DFT results

Crystal; Symmetry; System; Functional; Remark; Result; experiment
SbAsTe₃; C2/m, No. 12; -; PET-OMAD-S+D3(BJ) (machine-learned potential); -; minimum optical phonon frequency ω_min at the Γ point (imaginary modes negative) 38.59 cm^-1; -
delta-NbNi₃; -; -; SG4; -; cell volume per atom 11.9 Å^3/atom; volume = 12.44 Å³/atom (diffraction)
Y₂PdGe₆; Amm2, No. 38; -; PBEsol; doubtful: the k-mesh, or the interpolation on it, may be too coarse; DOS within ~0.2 eV of E_F 0.267 states/eV per atom; -
Ge₂BiSbSe₆; Cm, No. 8; -; mBEEF; -; DOS within ~0.2 eV of E_F 0.306 states/eV per atom; -
Ni₃AgSn₂Sb; Cm, No. 8; -; PBEsol; -; "DOS within ~0.2 eV of E_F 0.462 states/eV per atom; Hill-averaged shear modulus G_H 41.73 GPa; Hill Young's modulus E_H 111.8 GPa; Poisson's ratio (Hill) 0.339; polycrystalline longitudinal elastic wave velocity v_l 4.355 km/s; isotropic aggregate V_S 2.149 km/s"; -
Ir₂CoNiAl₄; P4mm, No. 99; -; r²SCAN; -; total magnetic moment per atom 0.11 Bohr magnetons per atom; -
Mg₄Pt₃Al; P4/mmm, No. 123; on the lattice of Mg4Pt3In; LDA; -; DOS within ~0.2 eV of E_F 0.330 states/eV per atom; -
YSc₂ZnN; P4/mmm, No. 123; -; PBEsol; -; "DOS within ~0.2 eV of E_F 0.857 states/eV per atom; Hill-averaged shear modulus G_H 69.62 GPa; Hill Young's modulus E_H 170.4 GPa; elastic tensor component C11 191.5 GPa; elastic tensor component C12 80.84 GPa; elastic tensor component C13 39.88 GPa"; -
NaBaVF₆; P312, No. 149; -1% biaxial strain in the (0001) plane; LDA; -; cell volume per atom 15.0 Å^3/atom; -
Mn₂Pt₅Co; P3m1, No. 156; -; PBEsol; -; cell volume per atom 14.1 Å^3/atom; -
Hf2Ir2Co2InAl; P-4m2; -; PBEsol; -; total magnetic moment per atom 0.25 Bohr magnetons per atom; -
TiZr₂Se₃Te₂S; Cm, No. 8; on the lattice of HfZr2Se3Te2S; rev-vdW-DF2; -; DOS within ~0.2 eV of E_F 0.268 states/eV per atom; -
ordered YSc₀.₅In₀.₅N₂; Fmmm, No. 69; -; HSE06; -; formation energy -1.39 eV per atom; -
Gd2CN2O2; P-3m1; -; PBEsol; -; "m_h* (harmonic average over directions) 2.575 m_0; largest local magnetic moment (spin contribution) 6.849 μ_B"; -
manganese silicon telluride; P3̄1c, No. 163; at 6 GPa; r²SCAN; not the ground state; "DOS within ~0.4 eV of E_F 0.402 states/eV per atom; spin polarisation in the vicinity of the Fermi level 6.88 %; largest local magnetic moment (spin contribution) 3.766 μ_B"; Mn3Si2Te6 (P-31c) at ambient pressure: ordered moment = 4.2 μB (single crystal, for Mn, 4 K, single-crystal neutron diffraction)
BeZn₄Te₅; I4̄, No. 82; -; LDA; -; m_h* (harmonic average over directions) 0.213 m_0; -